DFT results

SnSiO4 in Cmmm was studied in LAK, where its calculated minimum vertical band gap equals 3.213 eV. A sheet of Ga2TeSe in P3m1 (2 layers) was studied in PBE+D3(BJ), where its calculated minimum vertical band gap equals 1.075 eV. Measurements on GaTe0.5Se0.5 (alloy, monoclinic, C2/m) find a band gap of 1.8 eV (nanostructure, photoluminescence). Within LDA, a sheet of AlNbN2Br2 in Pm (1 layer) is found to have a calculated minimum vertical band gap of 1.904 eV. InGaSe2 in P3m1 was studied in HSE06@PBE, where its calculated minimum vertical band gap equals 0.988 eV. The (11-20) surface of ordered Si0.5Ge0.5 in P-3m1 (9.9 Å film, hydrogen-capped) was studied in HSE06, where its calculated minimum vertical band gap equals 2.009 eV. Within PBE, the (11-20) surface of PbSeSnTe in R3m (6.7 Å film) is found to have a calculated minimum vertical band gap of 0.771 eV. Within r2SCAN+D3(BJ), BaSe2 in C2/c is found to have a calculated minimum vertical band gap of 1.116 eV. The (10-10) surface of wurtzite AlN (10.7 Å film) was studied in LDA, where its calculated minimum vertical band gap equals 2.791 eV. When bulk AlN (2H, P63mc) is measured, the band gap is 6.2 eV (direct). Within HSEsol, a sheet of AsP in C2 (1 layer) is found to have a calculated minimum vertical band gap of 1.401 eV. Experiment gives bulk P0.5As0.5 (alloy, Cmce) a band gap of 0.26 eV (absorption edge from polarised infrared reflection). AlH3 in Pnnm was studied in PBE, where its calculated minimum vertical band gap equals 3.298 eV. As measured, AlH3 (R-3c) has an optical gap of 3.72 eV (powder, UV-vis diffuse reflectance absorption edge). A sheet of GeSb2SeTe3 in R3m (1 layer) was studied in HSE06, where its calculated minimum vertical band gap equals 1.143 eV. Within HSE06, tetragonal LaO4V in I4_1/amd is found to have a calculated minimum vertical band gap of 4.521 eV. Within r2SCAN, the (11-20) surface of F6TiTl2 in P-3m1 (8.8 Å film) is found to have a calculated minimum vertical band gap of 3.906 eV. Within PBEsol, the (010) surface of Al2As4In3N in R3m (6.0 Å film) is found to have a calculated minimum vertical band gap of 0.441 eV. wurtzite CdS in P6_3mc was studied in GLLB-SC, where its calculated minimum vertical band gap equals 2.487 eV. In experiments on CdS (P63mc), the band gap is 2.42 eV (bulk). Within PBE+SOC, H2Sr in Fm-3m is found to have a calculated minimum vertical band gap of 2.890 eV. Within HSE06, the (11-20) surface of KO2Sc in R-3m (4.8 Å film) is found to have a calculated minimum vertical band gap of 3.286 eV. NaNbO3 in R3c was studied in HSE06@PBE, where its calculated minimum vertical band gap equals 4.701 eV. As measured, NaNbO3 (Pbcm) has a smallest direct gap of 4.45 eV (295 K, spectroscopic ellipsometry). Within HSE06@PBE, a sheet of PbSe in Cmcm (2 layers) is found to have a calculated minimum vertical band gap of 1.554 eV. In the lab, bulk PbSe (rocksalt, Fm-3m) shows a smallest direct gap of 0.29 eV (300 K, direct). A (100) slab of Ge3Mg2O8 (about 10 Å thick (on the ordered crystal's own axes)) was studied in HSE06@PBE, where its calculated minimum vertical band gap equals 5.211 eV. The (11-20) surface of Al3GaN3P in P3m1 (6.6 Å film) was studied in PBEsol, where its calculated minimum vertical band gap equals 1.441 eV. Within HSE06, the (10-10) surface of wurtzite CSn in P6_3mc (15.4 Å film, hydrogen-capped) is found to have a calculated minimum vertical band gap of 2.463 eV. Within HSE06@PBE, the (11-20) surface of AsIMg2 in R3m (4.5 Å film) is found to have a calculated minimum vertical band gap of 2.860 eV. Within HSE06@PBE, Cl6K5Rb in C2/m is found to have a calculated minimum vertical band gap of 6.540 eV. The (010) surface of ordered ZnS0.5Se0.5 in Pmc2_1 (20.5 Å film) was studied in HSE06@PBE, where its calculated minimum vertical band gap equals 2.582 eV. Within HSEsol, a nanosheet of InS in P-6m2 (3 layers) is found to have a calculated minimum vertical band gap of 1.943 eV. Experiment gives bulk InS (β, orthorhombic) a smallest direct gap of 2.58 eV. Within PBE, the (010) surface of YF3 in Pnma (3.5 Å film) is found to have a calculated minimum vertical band gap of 6.846 eV. Within HSE03, the (110) surface of Si2CGe in I-42d (8.8 Å film) is found to have a calculated minimum vertical band gap of 0.563 eV. The (110) surface of antifluorite Mg2Sn (9.5 Å film) was studied in PBE+D3(BJ) (remark: doubtful: the gap is so narrow that the bands may be crossed or inverted), where its calculated minimum vertical band gap equals 0.184 eV. In the lab, bulk Mg2Sn (Fm-3m) shows a smallest direct gap of 1.2 eV. Within vdW-DF-cx, Sb2Se2Te in R3m is found to have a calculated minimum vertical band gap of 0.460 eV. Within HSE06@PBE, the (110) surface of ordered Cs0.5K0.5F in P4/mmm (11.4 Å film) is found to have a calculated minimum vertical band gap of 6.246 eV. ordered SnSe1.25S0.75 in Cm was studied in HSE06@PBE, where its calculated minimum vertical band gap equals 1.492 eV.